HSE gives GaRhF6 (R-3) a lowest ω_opt(Γ) (< 0 if imaginary) of 144.2 cm^-1.
r²SCAN gives In2AlN3 (#156) (15 GPa) a volume per atom of 12.8 A^3/atom.
MACE-MPA-0 (machine-learned potential) gives Ba2P (#141) a c44 of 5.44 GPa, a Hill-averaged Poisson ratio of 0.300, a longitudinal sound velocity vl (polycrystalline) of 2.947 km/s, an isotropic aggregate VS of 1.577 km/s and an elastic Debye temperature θD of 144.8 K.
GGA-PBEsol predicts that rutile SnO2 (P42/mnm) (-1% biaxial strain in the (110) plane) has a volume per atom of 12.0 A^3/atom. When unstrained SnO2 (P42/mnm) is measured, the volume is 11.97 Å³/atom (diffraction).
TASK gives TaReS2Se2 (#156) an electronic DOS in a window of about ±0.2 eV centered on the Fermi energy of 0.627 states/eV per atom.
LDA gives CdZn4S5 (#160) a volume per atom of 19.7 A^3/atom.
optB86b-vdW gives Ru2RhNiAl4 (#25) (ε_[100] = -3%, uniaxial) an E_strained − E_unstrained of 10.19 meV atom⁻¹ and a uniaxial stress (+ tensile, − compressive) of -8.430 GPa.
HSE predicts that TiMnIrSn (#216) has a volume per atom of 14.8 A^3/atom.
GGA-PBEsol predicts that Cs2YLuS4 (#164) has a formation energy of -1.89 eV per atom.
rVV10 predicts that Sn3S2Se4 (#164) ((0001) biaxial strain, ε∥ = +4.5%, ε⊥ = 0) (remark: without LO-TO splitting) has a highest Γ-point phonon frequency of 260 cm^-1.
r2SCAN+D4 predicts that Cu2AuAsSe4 (I-42m) has an electronic DOS in a window of about ±0.4 eV centered on the Fermi energy of 0.303 states/eV per atom.
r²SCAN gives Sr2ScBiO6 (#87) (remark: doubtful) a hole effective mass (harmonic mean over directions) of 2.264 m0.
PBEsol on HSE06 bands with spin–orbit coupling gives Al2CS (#122) a 300 K electron mobility averaged over x, y and z of 478.2 cm² V⁻¹ s⁻¹, a basal-plane electron mobility at 300 K of 554.8 cm² V⁻¹ s⁻¹, an electron mobility μe in the c direction at 300 K of 325.1 cm² V⁻¹ s⁻¹, a directionally averaged hole mobility at 300 K of 53.46 cm² V⁻¹ s⁻¹, a basal-plane μp at 300 K of 57.39 cm² V⁻¹ s⁻¹ and a mobility of holes in the c direction at 300 K of 45.60 cm² V⁻¹ s⁻¹.
HSE predicts that Zr2Te3SeCl4 (#8) (shear strain of +3% between the [100] and [010] directions) has a calculated lowest direct bandgap of 1.779 eV, an E_strained − E_unstrained of 2.116 meV atom⁻¹ and a tangential stress of 0.675 GPa.
GGA-PBEsol predicts that Ta2W2MoN5 (#156) (ε_[0001] = +1.6%, uniaxial) has an average Poisson strain of -0.429 %.
PET-OMat-S (machine-learned potential) predicts that Pb6Se2S3 (#5) has an ω_max(Γ) of the simulation cell of 192.9 cm^-1 and an energy relative to the composition-weighted average of Pb6S5 and Pb6Se5 in their C2/m forms of 7.440 meV atom⁻¹.